Calculated properties

| compound | space group | system | functional | volume [Å³ per atom] | measured |
|---|---|---|---|---|---|
| AlCo5Ni4 | #156 | - | PBEsol | 10.7 | - |
| RuAl2B2 | P4/mbm | - | r2SCAN | 10.3 | - |
| AcCd2BiO6 | #146 | -1.2% biaxial strain in the (0001) plane | MACE-MPA-0 (machine-learned potential) | 15.7 | - |
| Sr2Pd4As3 | #119 | at 4 GPa | PBEsol | 19.6 | - |
| Sr2Sc2O5 | #123 | -0.75% biaxial strain in the (100) plane | PBEsol | 14.1 | - |
| Ag3Al5 | #8 | - | EAM (force field) | 16.7 | - |
| IrPtGe2Si2 | R-3m | - | PBEsol | 16.5 | - |
| Ga2Al4P5As | #8 | - | PET-MAD-S 1.6 (machine-learned potential) | 20.8 | - |
| LuHgSn2 | #129 | - | PBEsol | 23.3 | - |
| MgSc4Ir2 | #166 | - | HSE03 | 19.8 | - |
| C14H9I | #62 | - | r2SCAN+D4+SOC | 11.2 | volume = 11.48 Å³/atom (293 K, diffraction) |
| Mo2SSe3 | #25 | - | rVV10 | 20.6 | - |
| Pd4Ag2ZnGa | #123 | - | r2SCAN+SOC | 15.1 | - |
| Ca4Co3Ir3Pb2 | #166 | +1% biaxial strain in the (0001) plane | PBEsol | 18.9 | - |
| ScHfAu4Si2 | #38 | -1.6% biaxial strain in the (001) plane | PBEsol | 16.8 | - |
| Fe2PdPtTe8 | C2/m | - | PBEsol | 23.2 | - |
| InAlPAs | #156 | +3% uniaxial strain along [1-100] | PBEsol | 24.4 | - |
| CGe13Si2 | #156 | +1% biaxial strain in the (0001) plane | PBEsol | 21.5 | - |
| Zr2CoNiSi2 | #166 | - | r2SCAN | 16.7 | - |
| BeAg2SnTe4 | C2 | - | PBEsol | 29.2 | - |
| pyrochlore Lu2V2O7 | - | at 4 GPa | SevenNet-0 (machine-learned potential) | 11.1 | - |
| EuAgTeF | #129 | -3% uniaxial strain along [110] | PBEsol | 20.9 | - |
| InGa3Al2N6 | #146 | - | PET-OMat-S (machine-learned potential) | 12.0 | - |
| BeMgGe2As4 | #121 | - | PBEsol | 22.0 | - |
| SnTe2 | I4/mcm | - | LDA | 30.4 | - |
| KAsTi2O6 | #38 | at 6 GPa | r2SCAN | 11.6 | - |
| Ga4NP2As | #156 | at 7.5 GPa | GFN1-xTB (tight binding) | 18.9 | - |
| Si3C2Ge | #21 | - | r2SCAN | 13.3 | - |
| Ga2AlN3 | #21 | - | GAM | 11.6 | - |
| Ta2Sn2S7Se | P3m1 | at 2 GPa | rVV10 | 21.1 | - |
| HfPdGa | #189 | - | PBEsol | 16.8 | HfPdGa (P-62c): volume = 16.99 Å³/atom (293 K, diffraction) |
| CdPt2Al | P4/mmm | - | r2SCAN | 15.7 | - |